Compound, Space group, System, Method, Remark, top zone-centre optical mode [1/cm], observed
AgPS, Pnma, -1.2% biaxial strain in the (001) plane, r²SCAN, without LO-TO splitting, 523, -
V4GeSn3, Amm2, -, r²SCAN, without LO-TO splitting, 286, -
HfO2, P4_2/nmc, +1% uniaxial strain along [110], GGA-PBEsol, without LO-TO splitting, 656, unstrained HfO2 (P21/c): highest zone-centre phonon = 773 cm⁻¹ (Raman scattering)
Mo3S3Se2Te, P3m1, +0.8% uniaxial strain along [1-100], BEEF-vdW, without LO-TO splitting, 432, -
WRu3Al2, P4/mmm, +2% biaxial strain in the (100) plane, optB88-vdW, without LO-TO splitting, 322, -
rhombohedral BaBiO3, R-3, +0.75% biaxial strain in the (11-20) plane, PET-MAD-S 1.6 (machine-learned potential), "doubtful: the cells may differ in a second way, such as a distortion that only some of them made, so their differences needn't come from the stated change; without LO-TO splitting", 530, "unstrained BaBiO3 (breathing-distorted perovskite, C2/m): highest zone-centre phonon = 565 cm⁻¹ (Raman scattering)"
2H-SnS2, P-3m1, +0.75% shear strain between [0001] and [11-20], HSE06+D3, without LO-TO splitting, 354, "unstrained SnS2 (P-3m1): highest zone-centre phonon = 339 cm⁻¹ (single crystal, room-temperature far-infrared reflectivity)"
Al7AsSb6, R3m, -, PET-MAD-S 1.6 (machine-learned potential), without LO-TO splitting, 354, -
SrHgSn, P6_3mc, +2% uniaxial strain along [0001], HSE, without LO-TO splitting, 136, -
gamma-Si3N4, -, +1.5% uniaxial strain along [111], r²SCAN, without LO-TO splitting, 966, unstrained Si3N4 (P63/m): highest zone-centre phonon = 1047 cm⁻¹ (Raman)
LaAuGa6, P4/mmm, at 20 GPa, HSE, without LO-TO splitting, 325, -
AsO2, Im-3m, -, LDA, without LO-TO splitting, 566, -
HP1-SiS2, P21/c, +1.6% uniaxial strain along [010], r2SCAN+D3(BJ), without LO-TO splitting, 605, "unstrained SiS2 (bulk chain structure of edge-sharing tetrahedra, Ibam): highest zone-centre phonon = 630 cm⁻¹ (Raman)"
Pb2HgSSe2, P3m1, -, GGA-PBEsol, without LO-TO splitting, 247, -
Cd3ZnSe3Te, Pm, -0.8% biaxial strain in the (010) plane, PET-MAD-S 1.6 (machine-learned potential), without LO-TO splitting, 210, -
Ga4NAs3, Amm2, -, GGA-PBEsol, without LO-TO splitting, 479, -